Calculated properties

When LiLuC2O6 in No. 148 ([0001] axis strained uniaxially by +0.8%) is calculated with HSE, the computed energy band gap is 6.58 eV.

When AgCdBi in No. 12 (lattice fixed to that of AgZnBi) is calculated with AM05, the N(E) within ~0.2 eV of E_F is 0.270 states/eV per atom.

We ran HSE on Ga6PSb5 in No. 25 and found that its computed energy band gap is 0.64 eV.

We ran r²SCAN on YPt2Zn3 in No. 65 and found that its N(E) within ~0.4 eV of E_F is 0.441 states/eV per atom and its highest zone-center phonon frequency of the computed cell is 256.8 cm⁻¹.

When AlGaTe5 in No. 82 is calculated with GGA-PBEsol, the average electron effective mass is 0.20 m0.

When Sn2CN4 in Aea2 is calculated with GGA-PBEsol (remark: doubtful), the hole effective mass m_h* harmonically averaged over directions is 2.617 m0.

We ran HSE on wurtzite InP in P63mc (-0.8% uniaxial strain along [11-20]) and found that its computed energy band gap is 1.42 eV. Measurements on InP (P63mc) find a band gap of 1.42 eV (nanostructure, 300 K, photoluminescence).

We ran HSE on Ir7Cu in No. 225 (lattice fixed to that of Pt7Cu) (remark: doubtful) and found that its N(E) within ~0.2 eV of E_F is 0.748 states/eV per atom.

When Sb2Se2Te in No. 8 is calculated with LDA, the volume is 27.5 Å³/atom. As measured, Sb2Se2Te (R3m) has a volume of 28.79 Å³/atom (diffraction).

When MgP2 in I4122 is calculated with LDA, the hole effective mass m_h* harmonically averaged over directions is 0.299 m0, the Hill shear modulus is 22.08 GPa, the Young's modulus E in the Hill approximation is 57.86 GPa, the elastic constant C11 is 58.83 GPa and the elastic constant C12 is 45.36 GPa.

We ran GGA-PBEsol on YPd in No. 63 and found that its N(E) within ~0.2 eV of E_F is 0.657 states/eV per atom and its mean carrier speed at the Fermi energy is 4.669 10⁵ m/s.

We ran r²SCAN on Pd9InSb2 in No. 164 (lattice fixed to that of Ni9InSb2) (remark: without LO-TO splitting) and found that its highest optical phonon frequency at Γ is 342 cm⁻¹.

When SnGe2C2 in No. 44 is calculated with GGA-PBEsol, the softest optical mode frequency at q = 0 (negative if unstable) is -669.7 cm⁻¹.

When SrCuF4 in No. 140 is calculated with r²SCAN, the largest local spin magnetic moment μ_spin is 0.774 μ_B.

When KSnSeS2 in No. 1 is calculated with LDA, the average electron effective mass is 0.52 m0.

We ran r²SCAN+D3(BJ)-ATM+SOC on Sc6P3TeSe2 in C2/m (on the lattice of Sc6As3TeSe2) and found that its computed energy band gap is 0.00 eV.

When BaSrPtO3 in No. 12 is calculated with GGA-PBEsol, the hole effective mass m_h* harmonically averaged over directions is 1.506 m0, the Hill shear modulus is 52.01 GPa, the Young's modulus E in the Hill approximation is 134.2 GPa, the Hill-averaged Poisson ratio is 0.290, the longitudinal acoustic velocity (polycrystalline average) is 4.669 km/s and the isotropic aggregate V_S is 2.537 km/s.

When YSi in P21/m is calculated with BEEF-vdW, the N(E) within ~0.4 eV of E_F is 0.541 states/eV per atom.

When Zn2C in No. 194 is calculated with TM, the heat of formation is 0.99 eV per atom.

When HfNbSi2C4 in P3m1 (-2.25% biaxial strain in the (0001) plane) is calculated with r²SCAN, the lattice parameter along the a axis is 3.198 Å, the unit-cell parameter c is 11.09 Å, the theoretical density is 6.349 g/cm3, the average nearest-neighbor distance is 1.962 Å, the d_min(C–first shell) is 1.881 Å and the largest C–ligand distance in the first coordination shell is 2.074 Å.

We ran mBEEF on YPb in Cmcm and found that its N(E) within ~0.2 eV of E_F is 0.557 states/eV per atom and its mean carrier speed at the Fermi energy is 4.938 10⁵ m/s.

We ran rMS-RPBEl on BaPdCuAl in R3m and found that its volume is 24.3 Å³/atom.

When Mo3SnS7Te in No. 156 ([1-100] axis strained uniaxially by -0.5%) is calculated with HISS+SOC, the N(E) within ~0.4 eV of E_F is 0.052 states/eV per atom.

We ran GGA-PBEsol on OsNi5 in No. 65 and found that its N(E) within ~0.2 eV of E_F is 1.383 states/eV per atom, its Hill shear modulus is 119.1 GPa, its Young's modulus E in the Hill approximation is 310.3 GPa, its Hill-averaged Poisson ratio is 0.302, its longitudinal acoustic velocity (polycrystalline average) is 5.869 km/s and its isotropic aggregate V_S is 3.123 km/s.